Q: What does DFT (r2SCAN) give for CaCd4Mn2O8 in No. 71?
A: The calculated E_gap is 0.48 eV.

Q: What does DFT (r2SCAN) give for Cr3OsO6(OH)2 in No. 12?
A: The calculated E_gap is 0.50 eV.

Task: estimate the r2SCAN+rVV10 result for MnNb2S4 in C2.
Answer: calculated E_gap 0.00 eV

Task: estimate the r2SCAN+rVV10 result for MoOI3 in No. 136.
Answer: net spin moment 0.00 μB per atom

Task: estimate the DFT (r2SCAN) result for cubic Ni4N.
Answer: V/N 10.1 Å³ per atom

Q: What does r2SCAN+rVV10 with independent particles and G0W0's gap, at long wavelengths give for TiP2O6 in No. 148 (gap: G0W0, wavelength: 589, thickness: 500)?
A: The static refractive index in the independent-particle approximation is 1.85 and the static birefringence Δn (IPA) is 0.041.

Task: estimate the DFT (r2SCAN) result for MgMnRhSn in No. 119.
Answer: V/N 16.6 Å³ per atom

Q: What does DFT (r2SCAN) give for Ba4PbBi2O10 in No. 139?
A: The net spin moment is 0.00 μB per atom.

Task: estimate the r2SCAN+rVV10 result for RbZn4SiSb2 in No. 123.
Answer: ρ_calc 5.41 g cm⁻³, E_coh 2.40 eV atom⁻¹ and DOS at E_F 0.275 per eV per atom

Task: estimate the r2SCAN+U result for BeFeF4 in I41/amd.
Answer: calculated E_gap 3.57 eV

Task: estimate the DFT (r2SCAN) result for Cs2Li4IrO6 in P-3m1.
Answer: site magnetic moment (max.) 1.24 Bohr magnetons and saturation magnetic polarisation J_s 0.00 T

Q: What does hybrid DFT (HSE06) give for La2NiRhO6 in No. 14?
A: The V/N is 12.2 Å³ per atom.

Q: What does DFT (r2SCAN) give for RbRu2O5F in No. 119?
A: The net spin moment is 0.00 μB per atom.

Task: estimate the hybrid DFT (HSE06) result for ReIrSi2 in No. 4.
Answer: calculated minimum direct band gap 0.46 eV

Task: estimate the DFT (r2SCAN) result for Cs2AuN3 in No. 123.
Answer: ρ_calc 4.93 g cm⁻³ and E_coh 3.42 eV atom⁻¹

Q: What does r2SCAN0 give for CaBe2O3 in No. 36?
A: The calculated E_gap is 7.64 eV.

Q: What does an optimally tuned hybrid (PBE-based) give for Nb4O5I10 in C2?
A: The tuned short-range Fock exchange fraction α is 40.8 % and the spatial spread of the Wannier orbital on which the hybrid functional is tuned is 2.40 Å².

Task: estimate the PBEsol+DMFT at 600 K, paramagnetic result for Pb2Mn2CrO9 in P-1.
Answer: maximum DMFT instantaneous local moment √⟨m_z²⟩ 3.15 Bohr magnetons, maximum persistent local magnetic moment along one axis in the paramagnetic state (DMFT) 3.0 Bohr magnetons and calculated energy gap of the paramagnetic state from dynamical mean-field theory 1.1 eV

Q: What does DFT (r2SCAN) give for LaFeAsN in No. 129?
A: The V/N is 19.7 Å³ per atom.

Q: What does r2SCAN+U give for LiNiFe4O8 in C2/m?
A: The site magnetic moment (max.) is 3.92 Bohr magnetons, the saturation magnetic polarisation J_s is 0.08 T and the energy gain of the FM state over the most stable alternative spin configuration is -198 meV per magnetic atom.

Q: What does DFT (PBE) give for Cr2Pt4Ge in No. 139?
A: The V/N is 15.6 Å³ per atom.

Q: What does DFT (r2SCAN) give for CaTaN2 in No. 166?
A: The formation energy per atom is -1.43 eV atom⁻¹.
As measured, CaTaN2 (R-3m) has a formation enthalpy of -643.7 kJ/mol (powder, high-temperature oxide melt drop solution calorimetry).

Task: estimate the DFT (r2SCAN) result for ThPdSn in P63mc.
Answer: V/N 25.4 Å³ per atom

Q: What does r2SCAN+rVV10 give for Tl2PtS2 in Immm?
A: The ρ_calc is 9.29 g cm⁻³, the decomposition energy ΔE_d (compound minus competing phases) is 28 meV/atom and the E_coh is 3.84 eV atom⁻¹.